Simulation summary

Compound & Space group & System & experimental value & Method & Remark & Result \\
\hline
Sr$_2$Ta$_2$O$_7$ & C2/m & N$_{O}$ defect (3-fold site), on 1 of 21 sublattice sites & - & r2SCAN & - & net spin magnetic moment per cell 1 μB; largest on-site spin moment 0.667 μB \\
CaGeO3 perovskite & Pnma & - & a = 5.27 Å (single crystal, 295 K, single-crystal XRD, on the paper's own axes) & HSE06 & - & a 5.282 Å; cell length b 7.441 Å; unit-cell parameter c 5.255 Å \\
CaMgF$_4$ & - & (001) surface slab, film thickness ~8 Å, plane indexed on the ordered lattice, H replacing the outermost F atoms & - & r2SCAN & - & ionization energy 5.80 eV \\
Mg$_2$RuPt$_9$ & P4/mmm & Ir$_{Pt}$ defect (site 3 of 4), on 1 of 18 sublattice sites & - & PBEsol & - & ΔE$_{sub}$ 0.76 eV \\
Rh3Ni & Pmmm & (110) surface, 10.8 Å film & - & LDA & doubtful: it includes the strain energy of another functional's geometry & surface energy 2.71 J m⁻² \\
Te$_2$SeO$_7$ & Pmn2$_1$ & - & - & r2SCAN+D3(BJ) & - & volume 15.2 Å³ per atom \\
Sc$_3$GeN$_2$ & P6$_3$/mmc & neutral N$_{i}$ defect, 36-atom supercell, referenced to the pure elements & - & r2SCAN & - & E$_{form}$ -0.05 eV \\
In8Se3S & Cm & - & - & PBEsol & - & density of states within about 0.4 eV of the Fermi energy 0.295 states/eV per atom; Voigt–Reuss–Hill shear modulus 18.98 GPa; Hill Young's modulus E$_H$ 49.07 GPa; maximum zone-centre vibrational frequency of the computational cell 169.2 cm-1; alloy formation enthalpy from the Cmcm parent compounds In$_2$Se and In$_2$S 2.421 meV atom⁻¹; Voigt-Reuss-Hill Poisson ratio ν$_{VRH}$ 0.293 \\
CuI$_2$O$_6$ & P2$_1$/m & - & - & mBEEF & - & largest on-site spin moment 0.703 μB \\
Cs$_5$H$_4$Br & C2/m & neutral v$_{Cs}$ defect (next to 6 H), 30-atom supercell, referenced to the pure elements & - & PBEsol+D3(BJ) & doubtful: it includes the strain energy of another functional's geometry & E$_{form}$ 2.97 eV \\
orthorhombic TiNbW4N6 & Pmm2 & - & - & HSE03+SOC & - & density of states within about 0.4 eV of the Fermi energy 0.363 states/eV per atom \\
Fe$_2$Co(1 1 0) slab & I4/mmm & 9.9 Å thick film & - & PBEsol & - & surface energy 2.77 J m⁻² \\
Ti2Pd5 & C2/c & - & - & SevenNet-0 (machine-learned potential) & - & formation energy -0.63 eV atom⁻¹ \\
Ni$_6$ZnCdO$_{14}$ & R3 & - & - & PBEsol & - & alloy formation enthalpy from the R$\bar{3}$ parent compounds Ni$_3$ZnO$_7$ and Ni$_3$CdO$_7$ 13.10 meV atom⁻¹ \\
Mn$_3$SiGe & R$\bar{3}$m & - & - & PBEsol & - & density of states within about 0.4 eV of the Fermi energy 0.958 states/eV per atom; spin polarization ratio near the Fermi energy 39.25 %; largest on-site spin moment 0.994 μB; alloy formation enthalpy from the R$\bar{3}$m parent compounds Mn$_3$Ge$_2$ and Mn$_3$Si$_2$ -9.050 meV atom⁻¹ \\
Ca$_3$Ni$_4$Si$_4$ & I$\bar{4}$3m & - & - & LDA & doubtful: the average over energy may be far from the value at the Fermi level itself, and can even change the other way & density of states within about 0.4 eV of the Fermi energy 0.542 states/eV per atom \\
TeAsCl & P63mc & - & - & PET-OMat-S+D3(BJ) (machine-learned potential) & without LO-TO splitting & highest optical phonon frequency at Γ 261 cm-1 \\
InAl2BP4 & R3m & neutral O interstitial, 32-atom cell & - & r2SCAN & - & greatest distance moved by any host atom 0.412 Å \\
zinc-blende InSb & - & Cd$_{In}$ defect, on 1 of 16 sublattice sites & - & r2SCAN & - & ΔE$_{sub}$ 0.49 eV \\
V$_3$Mo$_2$Ru(0 1 0) slab & Cmmm & 6.4 Å thick film & - & r2SCAN & - & surface energy 2.99 J m⁻² \\
V$_4$W & R$\bar{3}$m & - & - & PBEsol & - & bulk modulus B$_0$ 219 GPa \\
LaYGa2Al2 & P-3m1 & neutral Al vacancy, 24-atom cell, from the pure elements & - & r2SCAN+D3(BJ) & - & E$_{form}$ 1.80 eV \\
Rb$_2$NaAs & P6$_3$/mmc & - & - & evGW@r2SCAN & - & calculated E$_g$ 0.82 eV \\
Sr$_3$VSi$_2$O$_8$ & P$\bar{3}$m1 & - & - & HSE06 & - & calculated widest gap in the density of states around E$_F$ 3.377 eV; calculated E$_{gap}$ (HOMO-LUMO) 3.377 eV; largest on-site spin moment 2.379 μB \\